First-principles data

Formula	Space group	Case	Functional	Remark	Result	expt.
GaTaO4	Cmmm	-	hybrid DFT (HSE06)	-	calculated largest energy gap near the Fermi level 3.697 eV; calculated highest occupied to lowest unoccupied eigenvalue gap 3.697 eV	GaTaO4 (P2/c): band gap = 4.61 eV (powder, diffuse reflectance)
cubic Fr2LiInCl6 (francium lithium indium chloride)	#225	substitutional silicon on the indium site, 1-in-4 replacement	hybrid DFT (HSE06)	-	calculated largest energy gap near the Fermi level 2.783 eV; calculated highest occupied to lowest unoccupied eigenvalue gap 0.833 eV; net magnetic moment of the simulation cell (spin only) 1 Bohr magnetons; highest spin magnetic moment among all atomic sites 0.282 Bohr magnetons	-
CdZn5Se4Te2	Cm	Hg substituting for Zn (site 5 of 5), 1 in 15	PBEsol+D3(BJ)	-	calculated largest energy gap near the Fermi level 0.604 eV; calculated highest occupied to lowest unoccupied eigenvalue gap 0.604 eV	-
wurtz-stannite Cu2MgSiSe4	-	substitutional silver on the copper site, 1-in-8 replacement	DD-RSH-CAM	-	calculated largest energy gap near the Fermi level 2.587 eV; calculated highest occupied to lowest unoccupied eigenvalue gap 2.587 eV	-
monoclinic Ba2GeP2	#14	substitutional aluminum on the germanium site, 1-in-8 replacement	hybrid DFT (HSE06)	-	calculated largest energy gap near the Fermi level 0.561 eV; calculated highest occupied to lowest unoccupied eigenvalue gap 0.561 eV; net magnetic moment of the simulation cell (spin only) 1 Bohr magnetons; highest spin magnetic moment among all atomic sites 0.094 Bohr magnetons	-
cubic TbBa2SbO6	#225	substitutional indium on the terbium site, 1-in-4 replacement	hybrid DFT (HSE06)	doubtful	calculated largest energy gap near the Fermi level 3.199 eV	-
KAgF4	I4/mcm	Hg substituting for Ag, 1 in 4	hybrid DFT (HSE06)	-	calculated largest energy gap near the Fermi level 2.869 eV; calculated highest occupied to lowest unoccupied eigenvalue gap 2.259 eV; net magnetic moment of the simulation cell (spin only) 1 Bohr magnetons; highest spin magnetic moment among all atomic sites 0.372 Bohr magnetons	-
monoclinic InGa6As7 (indium gallium arsenide)	#8	substitutional bismuth on the arsenic site (site 5 of 7), 1-in-21 replacement	M06-2X	-	calculated largest energy gap near the Fermi level 3.715 eV; calculated highest occupied to lowest unoccupied eigenvalue gap 3.715 eV	-
rhombohedral Y2C3N6	#167	substitutional strontium on the yttrium site, 1-in-8 replacement	hybrid DFT (HSE06)	doubtful: the cell isn't fully relaxed	calculated largest energy gap near the Fermi level 4.691 eV; calculated highest occupied to lowest unoccupied eigenvalue gap 0.296 eV; net magnetic moment of the simulation cell (spin only) 1 Bohr magnetons; highest spin magnetic moment among all atomic sites 0.090 Bohr magnetons	-
orthorhombic Mg2TiO4 (magnesium titanium oxide)	#55	neutral magnesium antisite on the titanium site, supercell of 28 atoms	hybrid DFT (HSE06)	-	calculated largest energy gap near the Fermi level 3.384 eV; calculated highest occupied to lowest unoccupied eigenvalue gap 0.028 eV; net magnetic moment of the simulation cell (spin only) 2 Bohr magnetons; highest spin magnetic moment among all atomic sites 0.362 Bohr magnetons	-
trigonal Ga3BN3P	#156	neutral gallium monovacancy (site 1 of 3), supercell of 32 atoms	hybrid DFT (HSE06)	doubtful: the moment doesn't fit the electron count, so bands are partly filled on this k-mesh	calculated largest energy gap near the Fermi level 0.427 eV; calculated highest occupied to lowest unoccupied eigenvalue gap 0.000 eV; net magnetic moment of the simulation cell (spin only) 1.444 Bohr magnetons; highest spin magnetic moment among all atomic sites 0.553 Bohr magnetons	-
β-InSe	-	-	PBEsol0	-	calculated largest energy gap near the Fermi level 1.732 eV; calculated highest occupied to lowest unoccupied eigenvalue gap 1.732 eV	band gap = 1.34 eV (as the energy of the lowest free exciton, at 17 K, by optical absorption, on a single crystal)
Sc7AlN8	P2/m	neutral N vacancy (site 1 of 4), 32-atom cell	DFT (r2SCAN)	-	calculated largest energy gap near the Fermi level 0.383 eV; calculated highest occupied to lowest unoccupied eigenvalue gap 0.000 eV	-
tetragonal PdZnF4 (palladium zinc fluoride)	#82	substitutional chlorine on the fluorine site, 1-in-16 replacement	hybrid DFT (HSE06)	-	calculated largest energy gap near the Fermi level 3.657 eV; calculated highest occupied to lowest unoccupied eigenvalue gap 3.657 eV	-
In9Ga3SbSe11	Cm	close pair	HSE06+D3(BJ)	-	calculated largest energy gap near the Fermi level 1.052 eV; calculated highest occupied to lowest unoccupied eigenvalue gap 1.052 eV	-
orthorhombic Mo2SSe3	#25	neutral molybdenum monovacancy (site 4 of 4), supercell of 48 atoms	GW (G0W0 from r2SCAN)	doubtful	calculated largest energy gap near the Fermi level 0.248 eV; calculated highest occupied to lowest unoccupied eigenvalue gap 0.248 eV	-